Computed values

| Formula | Symmetry | System | lab value | Theory | Remark | Highest phonon wavenumber at q = 0 (without LO–TO splitting) [cm-1] |
|---|---|---|---|---|---|---|
| IrCuAl5 | Cm | - | - | SevenNet-l3i5 (machine-learned potential) | without LO-TO splitting | 395 |
| half-Heusler TiPtGe | F-43m | +0.8% uniaxial strain along [001] | - | PBEsol | without LO-TO splitting | 249 |
| Ni4MnGe3 | I4/mmm | - | - | SevenNet-0 (machine-learned potential) | without LO-TO splitting | 252 |
| wurtzite GaN | - | +2.4% biaxial strain parallel to (11-20) | unstrained GaN (P63mc): highest zone-centre phonon = 692 cm⁻¹ (300 K, inelastic x-ray scattering) | PBEsol | without LO-TO splitting | 640 |
| orthorhombic MgSiN2 | - | [010] axis strained uniaxially by +2.4% | unstrained MgSiN2 (wurtzite-derived orthorhombic, Pna21): highest zone-centre phonon = 1026 cm⁻¹ (powder, Raman) | PBEsol | without LO-TO splitting | 942 |
| scandium gallium aluminum nitride Sc2GaAlN4 | P3m1 | at p = 3 GPa | - | PET-OMat-S (machine-learned potential) | without LO-TO splitting | 735 |
| PbGeO2 | P4/nmm | - | - | rev-vdW-DF2 | without LO-TO splitting | 496 |
| iron cobalt sulfide Fe3Co3S8 | R-3m | - | - | SevenNet-0 (machine-learned potential) | without LO-TO splitting | 378 |
| In4Al4P4Sb3As | R3m | +0.5% biaxial strain parallel to (0001) | - | PBE | without LO-TO splitting | 404 |
| Zn3S2Te | I-4m2 | - | - | PBE | without LO-TO splitting | 290 |
| hexagonal close-packed Ti | - | - | - | MEAM (force field) | without LO-TO splitting | 215 |
| Rb2Ag2SiGeO6 | C2 | - | - | MACE-MPA-0+D3(BJ) (machine-learned potential) | without LO-TO splitting | 945 |
| In2AlP2As | P3m1 | - | - | PBE+D4 | without LO-TO splitting | 377 |
| AuPtCd2Pb2 intermetallic | F222 | - | - | AM05 | without LO-TO splitting | 172 |
| HfSi2Ge3 | Cm | - | - | PBE | without LO-TO splitting | 387 |
| hafnium titanium oxide HfTi2O6 | C222 | - | - | PBEsol | without LO-TO splitting | 977 |